| Formula | Symmetry | System | Method | Remark | Result | measured |
|---|---|---|---|---|---|---|
| MoOBr₂ | #12 | P = 6 GPa | PBEsol+DMFT | - | calculated VBM–CBM gap 0.00 eV | - |
| Ca₂YSe₃ | #164 | lattice parameters set to Ca₂YS₃ values | PBEsol | - | elastic stiffness coefficient c33 141.0 GPa; elastic stiffness coefficient c44 84.75 GPa; Poisson's ratio from the Hill-averaged bulk and shear moduli 0.281; longitudinal sound speed in the polycrystalline material 5.709 km s⁻¹; transverse wave speed cT in a polycrystalline solid 3.149 km s⁻¹; Debye temperature derived from elastic moduli 376.0 K | - |
| YCrFeCoC | Pmmm | -3% biaxial strain in the (001) plane | HISS | - | electronic DOS in a window of about ±0.2 eV centered on the Fermi energy 0.278 states/eV per atom; spin polarization near EF -40.13 %; maximum spin magnetic moment on a single atom 2.747 μ_B | - |
| CuFe₃PtNi | #6 | - | vdW-DF2 | doubtful: it includes the strain energy of another functional's geometry | formation enthalpy 0.10 eV per atom | - |
| AgGaSe₂ | #72 | - | SCAN | - | calculated VBM–CBM gap 1.23 eV | AgGaSe2 (I-42d): band gap 1.8 eV (powder, optical band gap) |
| AlW₄ | #87 | - | r2SCAN | - | mean atomic volume 15.6 Å3/atom | - |
| Au₂Al₂SeS₃ | #5 | - | r2SCAN | without LO-TO splitting | highest phonon wavenumber at q = 0 (without LO–TO splitting) 420 cm⁻¹ | - |
| C₃H₆CrN₂O₆ | #11 | P = 0.5 GPa | LDA | - | calculated VBM–CBM gap 1.32 eV | - |
| CVMo | P3m1 | - | SCAN | doubtful: it includes the strain energy of another functional's geometry | formation enthalpy -0.30 eV per atom | - |
| CuSiP₂ | #122 | - | r2SCAN | - | mass density 3.605 g cm⁻³; mean nearest-neighbour (NN) spacing 2.256 Å; lattice parameter along the a axis 5.258 Å; lattice parameter c 10.24 Å; ⟨dNN⟩ (Cu site, 4-fold coordination) 2.255 Å | - |
| NbMnFe | #74 | uniaxial strain ε = +1% along [100] | SOGGA | - | calculated VBM–CBM gap 0.00 eV | - |
| CsAsH₄ | #5 | - | HSE06 | - | calculated lowest direct bandgap 3.375 eV; hole effective mass mh* harmonically averaged over directions 0.733 m₀ | - |
| Ti2Se3 | R-3m | - | r2SCAN | - | electronic DOS in a window of about ±0.2 eV centered on the Fermi energy 0.832 states/eV per atom | - |
| CrCd₃ | #221 | - | r2SCAN | not the ground state | formation enthalpy 0.12 eV per atom | - |
| HfIrSi | #189 | - | PBEsol | - | electronic DOS in a window of about ±0.2 eV centered on the Fermi energy 0.461 states/eV per atom | - |
| H₄MnO₂Cl₂ | #12 | uniaxial strain ε = +3% along [001] | mBJ | not the ground state; doubtful | hole effective mass mh* harmonically averaged over directions 2.774 m₀ | - |
| SrMn₂N₃ | #63 | ε_biax = -1.5% in the (010) plane | r2SCAN | - | distance from Mn to its farthest first-shell neighbor 1.909 Å; out-of-plane strain ε⊥ for the (010) orientation 1.640 % | - |
| InGaZnO₄ | #160 | ε_biax = -3% in the (112̄0) plane | GAM | - | calculated lowest direct bandgap 1.498 eV | unstrained InGaZnO4 (R-3m): band gap 3.27 eV (powder, optical gap) |
| Cs₂NaZnF₆ | #225 | - | PBEsol | - | mass density 4.753 g cm⁻³; mean nearest-neighbour (NN) spacing 2.231 Å; lattice parameter along the a axis 8.681 Å; ⟨dNN⟩ (Cs site, 12-fold coordination) 3.076 Å | - |
| Pb2HgSnTeSe3 | Pm | at 6 GPa | mBEEF | - | electronic DOS in a window of about ±0.2 eV centered on the Fermi energy 0.182 states/eV per atom | - |
| Si | I4/mmm | - | MN15-L | - | electronic DOS in a window of about ±0.2 eV centered on the Fermi energy 0.380 states/eV per atom | - |
| Ag₂InCl₅ | #63 | - | r2SCAN | doubtful: it includes the strain energy of another functional's geometry | formation enthalpy -0.95 eV per atom | - |
| C₆H₁₇PN₂O₅ | #2 | - | r2SCAN | - | electron effective mass 0.82 m₀ | - |
| HfTiRuCo | #99 | - | PET-OMat-S (machine-learned potential) | - | elastic stiffness coefficient c44 65.92 GPa; Poisson's ratio from the Hill-averaged bulk and shear moduli 0.314; longitudinal sound speed in the polycrystalline material 4.979 km s⁻¹; transverse wave speed cT in a polycrystalline solid 2.592 km s⁻¹; Debye temperature derived from elastic moduli 348.3 K | - |
| C₄H₅IN₂O | #2 | ε_biax = -4.5% in the (010) plane | r²SCAN+D3(BJ)-ATM | - | electron effective mass 1.49 m₀ | - |
| FeMnPtPd2Ni3 | Pm | at 6 GPa | PBEsol+DMFT | - | maximum dynamically screened moment of a d shell in the paramagnetic state 3.592 μ_B; max. instantaneous d moment 3.739 μ_B | - |
| Sr₃Sc₂O₆ | #139 | - | PBEsol | - | hole effective mass mh* harmonically averaged over directions 1.257 m₀ | - |
| Ir₂CoPt | #99 | magnetic configuration: parallel | PBEsol | - | electronic DOS in a window of about ±0.4 eV centered on the Fermi energy 1.178 states/eV per atom; spin polarization near EF -14.61 %; maximum spin magnetic moment on a single atom 1.459 μ_B | - |
| ZrSiS₄ | #141 | - | HSE06 | - | calculated VBM–CBM gap 2.52 eV | - |
| Ti₂S₂SeTe | #8 | - | rev-vdW-DF2 | - | electronic DOS in a window of about ±0.2 eV centered on the Fermi energy 0.350 states/eV per atom | - |
| MgAl₂SnO₆ | #164 | - | MACE-MPA-0+D3(BJ) (machine-learned potential) | - | mean atomic volume 11.1 Å3/atom | - |
| ZnAs₂Te | #160 | - | r²SCAN+D3(BJ) | - | softest optical mode frequency at q = 0 (negative if unstable) 50.46 cm⁻¹ | - |